Calculated properties

SOGGA gives LaLuS2 [#166] a theoretical band gap of 0.00 eV. GAM predicts that MoRh2Pt [#65] has a density of states within about 0.4 eV of the Fermi level of 1.310 states/eV per atom. r2SCAN+rVV10 gives SiSTe [#166] a density of states within about 0.2 eV of the Fermi level of 0.320 states/eV per atom. r2SCAN+SOC predicts that TiNb2WP4 [#25] has an energy of formation of -0.95 eV per atom. r²SCAN predicts that AuInTe2 [I-42d] has a volume of 33.4 Å³ per atom. GGA-PBEsol gives NbVTa2 [#225] a lowest optical phonon at the zone centre (negative if imaginary) of 124.5 cm⁻¹, an electron-phonon coupling constant λ of 1.114 and an electrons' mean free path at 300 K of 2.455 nm. GGA-PBEsol predicts that VAu [P4/nmm] (at 16 GPa) (remark: without LO-TO splitting) has a top optical phonon of 248 cm⁻¹. LDA predicts that Mg6AgSn [P4/mmm] (remark: doubtful) has a density of states within about 0.2 eV of the Fermi level of 0.324 states/eV per atom. r²SCAN predicts that TaMo2Si2C5 [#156] has a density of states within about 0.2 eV of the Fermi level of 0.372 states/eV per atom. rev-vdW-DF2 predicts that TaRu2Cu [I-4m2] has a density of states within about 0.2 eV of the Fermi level of 1.275 states/eV per atom and a mean Fermi velocity of 2.158 10⁵ m/s. r²SCAN predicts that macedonite (PbTiO3) has a mean lattice thermal conductivity at 300 K of 5.525 W/(m K), a lattice thermal conductivity across the c axis at 300 K of 6.473 W/(m K), a lattice thermal conductivity along the c axis at 300 K of 3.629 W/(m K) and a mean lattice thermal conductivity at 300 K with a single isotope of each element of 5.539 W/(m K). In experiments on PbTiO3 (P4mm), the thermal conductivity is 2 W/(m K) (single crystal). GGA-PBEsol predicts that NiGe2 [Pnnm] has an energy of formation of -0.20 eV per atom. r²SCAN predicts that NaLiCdO2 [P3m1] has a lattice constant a of 3.383 Å, a lattice constant c of 6.235 Å, a density of 4.686 g/cm³ and a mean distance to the nearest neighbour of 2.141 Å. HSEsol predicts that Ba2Sb [Fm-3m] has a volume of 44.8 Å³ per atom. HSEsol gives AlRuGa [#63] (remark: without LO-TO splitting) a top optical phonon of 401 cm⁻¹. HSE gives Pt2Mo-type MoNi2 [Immm] a density of states within about 0.2 eV of the Fermi level of 0.444 states/eV per atom and a mean Fermi velocity of 5.976 10⁵ m/s. BEEF-vdW predicts that ZrS2 [#186] (-4.5% biaxial strain in the (0001) plane, other dimensions held) (remark: without LO-TO splitting) has a top optical phonon of 370 cm⁻¹. Experimentally, unstrained ZrS2 (1T trigonal (phase I), P-3m1) has a highest zone-centre phonon of 332.7 cm⁻¹ (powder, Raman scattering). rSCAN gives Pt2IrZn [Cmmm] a volume of 14.6 Å³ per atom. PET-MAD-S 1.6 (machine-learned potential) gives SrPt3Sn2 [#191] an elastic constant C44 of 46.37 GPa, a Poisson's ratio (Hill average) of 0.314, a longitudinal speed of sound in a polycrystal of 3.930 km/s, a transverse speed of sound in a polycrystal of 2.048 km/s and an elastic Debye temperature of 247.2 K. WC gives MoV2B6 [#191] an energy of formation of -0.61 eV per atom. GGA-PBEsol predicts that ordered Mg0.5Zn0.5S [#8] has a static permittivity of 7.8. SCAN+rVV10 gives LiGaO2 [I41/amd] (remark: doubtful: the cell isn't fully relaxed) a volume of 8.6 Å³ per atom. Measurements on LiGaO2 (Pna21) find a volume of 10.75 Å³/atom (diffraction). rSCAN gives TiNb2Pt [P42/mmc] a density of states within about 0.2 eV of the Fermi level of 0.667 states/eV per atom. HSE gives YSc2InN4 [I-4m2] (-2.4% biaxial strain in the (001) plane) a theoretical band gap of 1.68 eV.